{"formula": "B₃₁CoN₃₂", "sg": "C2", "xc": "r2SCAN+rVV10", "atomic volume [A^3/atom]": 9}
{"formula": "MoNb₃Se₈", "sg": "Pm", "xc": "r2SCAN+rVV10", "atomic volume [A^3/atom]": 22}
{"formula": "In2AsP", "sg": "P-4m2", "xc": "HSE06", "atomic volume [A^3/atom]": 27}
{"formula": "Fe₃IrSc₂", "sg": "R3̄m", "xc": "r²SCAN", "atomic volume [A^3/atom]": 15}
{"formula": "Cu5Ge2Se7", "sg": "C2", "xc": "HSE06+D3", "atomic volume [A^3/atom]": 21}
{"formula": "K₂Te₃Zr", "sg": "P2₁/c", "xc": "r²SCAN", "atomic volume [A^3/atom]": 37}
{"formula": "H₃Lu₂", "sg": "P4₂/mcm", "xc": "r²SCAN", "atomic volume [A^3/atom]": 13}
{"formula": "AuPS₄", "sg": "P1̄", "xc": "r2SCAN+rVV10", "atomic volume [A^3/atom]": 26, "experiment": "volume 26.50 Å³/atom (diffraction)"}
{"formula": "CaHg₈Mg₇O₁₆", "sg": "C2/m", "xc": "r2SCANh", "atomic volume [A^3/atom]": 14}
{"formula": "In7ZrV8O32", "sg": "C2/m", "xc": "PBEsol", "atomic volume [A^3/atom]": 14}
{"formula": "CaO₆Sr₂W", "sg": "P2₁/c", "xc": "r²SCAN", "atomic volume [A^3/atom]": 14, "experiment": "volume 13.84 Å³/atom (293 K, diffraction)"}
{"formula": "sulvanite-type Cu₃NbS₄", "xc": "r2SCANh", "atomic volume [A^3/atom]": 21, "experiment": "volume 20.80 Å³/atom (294 K, diffraction)"}
{"formula": "Eu3PbO", "sg": "Pm-3m", "xc": "r²SCAN", "atomic volume [A^3/atom]": 25}
{"formula": "CaP₂Si", "sg": "I4̄2d", "xc": "r²SCAN", "atomic volume [A^3/atom]": 22}
{"formula": "ThSbTe", "sg": "P4/nmm", "xc": "r²SCAN", "atomic volume [A^3/atom]": 30}
{"formula": "HfGeTe3", "sg": "Pnma", "xc": "HSE06", "atomic volume [A^3/atom]": 34}